{"compound": "NbWCu2Al4", "space_group": "C2", "method": "r²SCAN+SOC", "mean density of states in a window of roughly ±0.4 eV centred on EF [states/eV per atom]": 0.554}
{"compound": "RhNiSi3Ge", "space_group": "P2/m", "method": "GGA-PBEsol", "remark": "doubtful: the average over energy may be far from the value at the Fermi level itself, and can even change the other way", "mean density of states in a window of roughly ±0.4 eV centred on EF [states/eV per atom]": 0.268}
{"compound": "SbTeSe4", "space_group": "C2/m", "method": "optPBE-vdW", "mean density of states in a window of roughly ±0.4 eV centred on EF [states/eV per atom]": 0.330}
{"compound": "C8H4As2", "space_group": "P21/c", "system": "at a pressure of 3 GPa", "method": "LDA", "remark": "doubtful", "mean density of states in a window of roughly ±0.4 eV centred on EF [states/eV per atom]": 0.044}
{"compound": "Rh2Pt4In7Sn", "space_group": "Pm", "system": "uniaxial strain ε = +0.8% along [100]", "method": "r²SCAN+SOC", "mean density of states in a window of roughly ±0.4 eV centred on EF [states/eV per atom]": 0.474}
{"compound": "Nb2W4C3N3", "space_group": "P3m1", "method": "r²SCAN+D3(BJ)-ATM+SOC", "mean density of states in a window of roughly ±0.4 eV centred on EF [states/eV per atom]": 0.248}
{"compound": "Ti10Zn8AlGa", "space_group": "I4/mmm", "method": "r²SCAN+SOC", "mean density of states in a window of roughly ±0.4 eV centred on EF [states/eV per atom]": 0.898}
{"compound": "TiNb3S8", "space_group": "P-3m1", "system": "-3% equibiaxial strain in (0001)", "method": "SOGGA11", "mean density of states in a window of roughly ±0.4 eV centred on EF [states/eV per atom]": 0.441}
{"compound": "Fe2Ga2O5", "space_group": "P-3m1", "system": "spins alternating (11-20) planes", "method": "r²SCAN+rVV10", "mean density of states in a window of roughly ±0.4 eV centred on EF [states/eV per atom]": 0.258, "largest on-site spin moment [μB]": 3.614, "E − EFM (reference started ferromagnetic) [meV per Fe atom]": 98.32}
{"compound": "CuPdAu7", "space_group": "P312", "method": "WC", "mean density of states in a window of roughly ±0.4 eV centred on EF [states/eV per atom]": 0.330}
{"compound": "LaNi7O12", "space_group": "Im-3", "system": "at 9 GPa", "method": "GGA-PBEsol", "mean density of states in a window of roughly ±0.4 eV centred on EF [states/eV per atom]": 0.662, "spin polarization near the Fermi level [%]": -18.18, "largest on-site spin moment [μB]": 0.425}
{"compound": "CrPt", "space_group": "Pmma", "system": "-1% biaxial strain in the (001) plane", "experiment": "unstrained CrPt (P4/mmm): ordered moment = 2.24 μB (for Cr, neutron diffraction)", "method": "BEEF-vdW", "mean density of states in a window of roughly ±0.4 eV centred on EF [states/eV per atom]": 1.067, "largest on-site spin moment [μB]": 2.345}